formula; space group; system; experimental value; method; result
AuAgCs2I3Cl3; Amm2, orthorhombic; Amm2 chemical order, 67% hetero-pairs; -; GGA-PBE; formation energy per atom -0.98 eV atom⁻¹
Ni3Fe; R-3m; -1.5% biaxial strain in the (0001) plane; unstrained Ni3Fe (Pm-3m): volume 11.14 Å³/atom (diffraction); PET-OMat-S (machine-learned potential); average volume per atom 10.5 Å³/atom
NiPt3GeSi3; Pm; -; -; GGA-PBEsol; density of states N(E) averaged over approximately EF ± 0.2 eV 0.306 states/eV per atom
TiSiC2; P3m1, trigonal; P3m1 chemical order, 38% hetero-pairs; -; rev-vdW-DF2; calculated electronic band gap 1.16 eV
alpha-quartz SiO2; -; -; -; GGA-PBE; total energy with respect to the P6222 structure -3.06 meV atom⁻¹
AlGa2TlP4; Cm, monoclinic; at 1.5 gigapascals; -; GFN1-xTB (tight binding); average volume per atom 23.7 Å³/atom
Ca3AsSb; Pm-3m, cubic; -; -; vdW-DF-C09; calculated lowest direct bandgap 0.478 eV
rock-salt HfN; Fm-3m; +2.4% biaxial strain in the (001) plane; -; GGA-PBEsol; "density of states N(E) averaged over approximately EF ± 0.2 eV 0.306 states/eV per atom; ⟨vF⟩ 10.65 10⁵ m/s; strain energy 25.84 meV atom⁻¹; average in-plane stress (tensile positive) 14.70 GPa"
lonsdaleite Ge; -; (0001) biaxial strain, ε = -1.2%; -; GGA-PBEsol; "strain energy 3.746 meV atom⁻¹; average in-plane stress (tensile positive) -2.192 GPa"
PdCo; P-6m2, hexagonal; -0.75% uniaxial deformation along [0001]; -; GGA-PBEsol; average volume per atom 12.7 Å³/atom
alpha-AlLiO2; -; (0001) biaxial strain, ε = +1.5%; -; PBEsol+D3(BJ); "hole effective mass (harmonic mean over directions) 1.706 m_e; strain energy 5.279 meV atom⁻¹; average in-plane stress (tensile positive) 7.176 GPa"
MoWTe4; C2/m, monoclinic; +1.6% uniaxial deformation along [001]; -; GGA-PBE; calculated lowest direct bandgap 0.986 eV